First-principles data

- SrEu2BN3 [P4/mmm]: r2SCAN density 6.33 g/cm³, energy above competing phases 32 meV/atom, cohesive energy 5.00 eV/atom, states at Fermi level 0.13 per eV per atom
- Ti2O3(SO4) [Pna21]: HSE06 formation energy -2.4 eV per atom
- LiMgTiOsO6 [R3]: r2SCAN formation energy -2.3 eV per atom
- Tl3Mn3O3(BO3)2 [P321]: r2SCAN formation energy -1.8 eV per atom
- LiZn2BO4 [Pc]: PBEsol density 4.73 g/cm³
- LuMn2Si2 [I4/mmm]: r2SCAN density 7.45 g/cm³, energy above competing phases -55 meV/atom, cohesive energy 4.64 eV/atom, states at Fermi level 0.37 per eV per atom
- Ni10Bi11 [C2/m]: r²SCAN+rVV10 magnetic moment 0.0 μB per atom
- KHgF3 [Pnma]: r²SCAN+rVV10 volume 17 Å³ per atom; vs experiment: KHgF3 (Cmmm): volume = 17.15 Å³/atom (diffraction)